First-principles data

Q: What does LDA give for hexagonal BN in #187?
A: The volume is 5.7 A^3/atom.
When BN (F-43m) is measured, the volume is 5.91 Å³/atom (diffraction).

Q: What does r2SCAN+D3(BJ) give for trigonal Au2GaO4Sc in #164?
A: The G_VRH is 50.05 GPa, the polycrystalline Young's modulus (Hill) is 136.4 GPa, the stiffness matrix element C11 is 233.2 GPa, the stiffness matrix element C12 is 93.61 GPa and the stiffness matrix element C13 is 116.4 GPa.

Q: What does MACE-MPA-0 (machine-learned potential) give for a sheet of Sc4S3Se3?
A: The formation enthalpy is -1.75 eV/atom.

Q: What does r²SCAN give for orthorhombic BaFe2I2P2 in #71 (in the ferromagnetic phase)?
A: The net magnetization is 0.39 μB per atom.

Q: What does PBE+D3(BJ) give for tetragonal BiLuOS2 in #129 (remark: doubtful: the k-points may have missed a band edge, or a crossing of bands)?
A: The theoretical energy gap is 0.84 eV.

Task: estimate the GGA-PBEsol result for ZrTiGe2 in Pmmn.
Answer: volume 17.2 A^3/atom

Q: What does GGA-PBEsol give for rhombohedral BrCl3K4 in #166 (+1% (0001) biaxial strain) (remark: without LO-TO splitting)?
A: The top zone-centre optical mode is 184 cm^-1.

Q: What does GGA-PBE give for MoH in P42/mmc?
A: The electronic DOS in a window of about ±0.2 eV centered on the Fermi energy is 0.559 states/eV per atom and the average band velocity magnitude at EF is 4.891 10⁵ m/s.

Q: What does GGA-PBEsol give for hexagonal InP in #187?
A: The formation enthalpy is 0.14 eV/atom.
When InP (F-43m) is measured, the formation enthalpy is -75 kJ/mol (298 K, thermochemical tables).

Task: estimate the GGA-PBEsol result for orthorhombic InN5Y4 in #71 (keeping the Sc4InN5 lattice).
Answer: mean NN distance 2.244 Å and mean bond length between the Y site and its 6 nearest neighbours 2.258 Å

Task: estimate the PBE+SOC result for a sheet of CaHI (keeping the CaHBr lattice) (remark: doubtful).
Answer: mh* (harmonic average over directions) 0.511 m0

Task: estimate the GGA-PBE result for rhombohedral Al2S3 in #167 (+3% biaxial strain in (0001), no Poisson relaxation).
Answer: mean NN distance 2.451 Å, minimum distance from Al to its nearest neighbors 2.451 Å and first-shell Al bond distance (max.) 2.504 Å